Simulation summary

triclinic Al$_{2}$Fe$_{3}$Si$_{3}$ [P$\bar{1}$, #2] was studied in hybrid DFT (HSE06), where its theoretical least direct gap equals 1.16 eV. Measurements on Al2Fe3Si3 (P-1) find a band gap of 0.18 eV (polycrystal, Arrhenius plot of resistivity).
Within hybrid DFT (HSE06), ilmenite-type manganese metastannate [R$\bar{3}$, #148] is found to have a theoretical least direct gap of 2.61 eV, a density of 6.12 g/cm³ and an energy above competing phases of 8 meV/atom.
tetragonal ordered In$_{0.5}$Al$_{0.5}$Sb [I$\bar{4}$2d, #122] was studied in hybrid DFT (HSE06), where its theoretical least direct gap equals 1.24 eV and its theoretical band gap with spin-orbit coupling equals 1.01 eV.
trigonal Hf$_{2}$CN$_{4}$ [P$\bar{3}$m1, #164] was studied in hybrid DFT (HSE06), where its theoretical least direct gap equals 3.90 eV and its theoretical band gap with spin-orbit coupling equals 3.55 eV.
Within hybrid DFT (HSE06), LaC2BrO6 [C2/c] is found to have a theoretical least direct gap of 5.01 eV and a theoretical band gap with spin-orbit coupling of 4.92 eV.
AlSb2Te2Cl4 [P-1] was studied in hybrid DFT (HSE06), where its theoretical least direct gap equals 1.42 eV.
Within hybrid DFT (HSE06), rhombohedral ordered GeTe$_{0.5}$Se$_{0.5}$ [R$\bar{3}$m, #166] is found to have a theoretical least direct gap of 0.48 eV and a theoretical band gap with spin-orbit coupling of 0.36 eV.
cubic Ga$_{6}$Sr$_{4}$O$_{12}$Te [I$\bar{4}$3m, #217] was studied in hybrid DFT (HSE06), where its theoretical least direct gap equals 3.15 eV and its theoretical band gap with spin-orbit coupling equals 2.96 eV.